Formula	Symmetry	Case	Functional	Remark	Result	measured
Zr2RuPd	#123	neutral Ru on the Zr site (Ru_Zr), 32-atom cell	HISS	-	average DOS within approximately ±0.4 eV of the Fermi level 0.515 states/eV per atom	-
Y3ScAl4(110) slab	#123	4.9 Å film	AM05	-	theoretical energy band gap 0.00 eV	-
Sr3CaAg4	#123	Cd substituting for Ag (Cd_Ag), 1 in 16	r²SCAN	-	unit-cell parameter a 5.461 angstrom; unit cell dimension c 7.694 angstrom; mean dopant–neighbour distance over the 14 closest atoms 3.569 angstrom; ΔV_atom/V_atom 0.640 %	-
C14 Laves phase KNa2	-	-	AM05	-	average DOS within approximately ±0.4 eV of the Fermi level 0.590 states/eV per atom	-
Au4Al(101) slab	#87	11.6 Å film	GGA-PBEsol	-	average DOS within approximately ±0.2 eV of the Fermi level 0.312 states/eV per atom	-
Mg3Au2In(110) slab	#123	9.4 Å film	r²SCAN	-	average nearest-neighbor distance 2.844 angstrom; extent of the slab's atomic coordinates along the surface normal 7.418 angstrom; smallest interatomic separation 2.756 angstrom	-
kesterite Cu2ZnGeS4	#82	P substituting for Ge (P_Ge), 1 in 5	HSE	-	theoretical max. energy gap near EF 0.823 eV; theoretical energy separation between the highest filled and lowest empty states 0.536 eV; net spin magnetisation per cell 0.998 μB; maximum site-projected spin moment 0.118 μB	undoped Cu2ZnGeS4 (I-4): band gap 2.25 eV (single crystal, spectroscopic ellipsometry at room temperature)
RuRhPtAl3	Amm2	(010) surface, 6.2 Å film	HSEsol	doubtful	electron work function 4.87 eV	-
LaYAgZn	#99	neutral interstitial Ag (Ag_i), 32-atom cell	SOGGA	-	average DOS within approximately ±0.4 eV of the Fermi level 0.881 states/eV per atom	-
Hf2CoGe2	#65	Ir substituting for Co (Ir_Co), 1 in 6	GGA-PBEsol	-	substitution energy -0.74 eV	-
CaCO3(001) slab	#2	6.2 Å film	r2SCAN+rVV10	doubtful	E_surf 0.53 J/m^2	CaCO3 (R-3c): surface energy 0.23 J/m² (single crystal, 298 K)
FeIr2(100) slab	#12	14.0 Å film	HSE	not the ground state; doubtful	electron work function 4.80 eV	-